{"formula": "CuNiV₆", "sg": "Pm-3", "xc": "DFT-r2SCAN", "electronic DOS in a window of about ±0.2 eV centered on the Fermi energy [states/eV per atom]": 1.470}
{"formula": "Al₄AuCu", "sg": "I422", "xc": "SOGGA11", "remark": "doubtful", "electronic DOS in a window of about ±0.2 eV centered on the Fermi energy [states/eV per atom]": 0.377}
{"formula": "LaSi₃", "sg": "Pmmn", "xc": "rev-vdW-DF2", "electronic DOS in a window of about ±0.2 eV centered on the Fermi energy [states/eV per atom]": 0.481}
{"formula": "Cu₃Pt", "sg": "C2/m", "xc": "DFT-PBEsol", "electronic DOS in a window of about ±0.2 eV centered on the Fermi energy [states/eV per atom]": 0.367, "avg. Fermi velocity v_F [10⁵ m/s]": 6.645}
{"formula": "Cu₃GaTi₂", "sg": "P4/mmm", "case": "fixed Ti₂Ru₃Ga cell", "xc": "DFT (LDA)", "remark": "doubtful", "electronic DOS in a window of about ±0.2 eV centered on the Fermi energy [states/eV per atom]": 0.943}
{"formula": "TaTiZn₂", "sg": "P4/mmm", "xc": "DFT-HSE06", "electronic DOS in a window of about ±0.2 eV centered on the Fermi energy [states/eV per atom]": 0.365, "degree of spin polarisation around E_F [%]": 3.40, "maximum spin magnetic moment on a single atom [Bohr magnetons]": 0.899}
{"formula": "B19 AuTi martensite", "case": "(001)-plane biaxial strain: +1%", "expt.": "AuTi (Pmma): ordered moment 0.15 μB (for Ti, at 2 K, by neutron diffraction, on a polycrystal)", "xc": "rVV10", "electronic DOS in a window of about ±0.2 eV centered on the Fermi energy [states/eV per atom]": 0.955, "avg. Fermi velocity v_F [10⁵ m/s]": 2.891, "degree of spin polarisation around E_F [%]": 21.52, "maximum spin magnetic moment on a single atom [Bohr magnetons]": 0.694, "energy difference ΔE with respect to the unstrained lattice [meV per atom]": 1.735, "average in-plane stress (tensile positive) [GPa]": 1.741}
{"formula": "RuAl", "sg": "P2/m", "xc": "LDA (VWN)", "electronic DOS in a window of about ±0.2 eV centered on the Fermi energy [states/eV per atom]": 0.562}
{"formula": "NPdV₂", "sg": "P6₃/mmc", "xc": "mBEEF", "electronic DOS in a window of about ±0.2 eV centered on the Fermi energy [states/eV per atom]": 0.623}
{"formula": "As₂BaCu₄", "sg": "R-3m", "xc": "OFR2", "electronic DOS in a window of about ±0.2 eV centered on the Fermi energy [states/eV per atom]": 0.268}
{"formula": "Zn4SeTe3", "sg": "P4/mmm", "xc": "MS2", "electronic DOS in a window of about ±0.2 eV centered on the Fermi energy [states/eV per atom]": 0.428}
{"formula": "2H-tantalum diselenide", "sg": "P6₃/mmc", "case": "+0.8% strain applied along the [1-100] axis", "xc": "DFT (LDA)", "electronic DOS in a window of about ±0.2 eV centered on the Fermi energy [states/eV per atom]": 0.842}
{"formula": "AuGaLaSr", "sg": "F-43m", "case": "fixed CaLaAuGa cell", "xc": "SCAN", "electronic DOS in a window of about ±0.2 eV centered on the Fermi energy [states/eV per atom]": 0.615, "avg. Fermi velocity v_F [10⁵ m/s]": 5.278}
{"formula": "α-yttrium dicarbide", "case": "+2% (001) biaxial strain, out-of-plane dimension fixed", "xc": "DFT-HSE06", "electronic DOS in a window of about ±0.2 eV centered on the Fermi energy [states/eV per atom]": 0.229, "avg. Fermi velocity v_F [10⁵ m/s]": 10.44, "energy difference ΔE with respect to the unstrained lattice [meV per atom]": 8.512, "average in-plane stress (tensile positive) [GPa]": 4.736}
{"formula": "GaLa₂Si", "sg": "Pmc2₁", "xc": "HSEsol+SOC", "electronic DOS in a window of about ±0.2 eV centered on the Fermi energy [states/eV per atom]": 0.720}
{"formula": "Zr2CrMn2Fe", "sg": "C2/m", "xc": "PBEsol+SOC", "remark": "doubtful", "electronic DOS in a window of about ±0.2 eV centered on the Fermi energy [states/eV per atom]": 0.884, "maximum spin magnetic moment on a single atom [Bohr magnetons]": 1.983, "largest absolute orbital contribution to an atom's magnetic moment [Bohr magnetons]": 0.038}